Q: What does PBE+D3(BJ) give for ZrCl4 (P2/c)?
A: The a-axis lattice constant is 6.326 angstrom, the b is 7.407 angstrom, the c-axis lattice parameter is 6.208 angstrom, the density is 2.808 g/cc, the average distance from each atom to its closest neighbor is 2.395 angstrom and the β (conventional cell) is 108.7 degrees.
Experiment gives it a = 6.361, b = 7.407, c = 6.256 Å (X-ray diffraction, on the paper's own axes) and a density of 2.8 g/cm³ (monoclinic).

Q: What does PBE+D3(BJ) give for an ultrathin sheet of InGaS2 (No. 160) (2 layers) (remark: doubtful)?
A: The electron affinity χ is 4.9 eV.

Q: What does PBEsol give for Li3GaIn2O6 (No. 12)?
A: The density is 5.612 g/cc, the average distance from each atom to its closest neighbor is 2.077 angstrom, the a-axis lattice constant is 9.993 angstrom, the b is 3.072 angstrom, the c-axis lattice parameter is 8.847 angstrom and the β (conventional cell) is 114.9 degrees.

Q: What does PBEsol give for W2MoSi6 (No. 21)?
A: The a-axis lattice constant is 4.576 angstrom, the b is 7.933 angstrom, the c-axis lattice parameter is 6.594 angstrom, the density is 8.771 g/cc, the average distance from each atom to its closest neighbor is 2.556 angstrom and the shortest interatomic distance is 2.550 angstrom.

Q: What does HSE06@PBE give for HgMg4Te5 (No. 82)?
A: The computed energy gap is 2.4 eV.

Task: estimate the PBE result for the (010) surface of HfZrO4 (P21/m) (5.4 Å film).
Answer: electron affinity χ 2.5 eV

Task: estimate the PBE result for a neutral vacant copper site (VCu) (next to 10 Cu and 2 Ni) in NiCu3 (No. 65) (32-atom cell, Cu-rich) (remark: doubtful: it includes the strain energy of another functional's geometry).
Answer: E_form 1.1 eV

Task: estimate the r2SCAN result for an ultrathin sheet of MgSn3O4 (No. 107) (2 layers) (remark: doubtful).
Answer: electron affinity χ 2.5 eV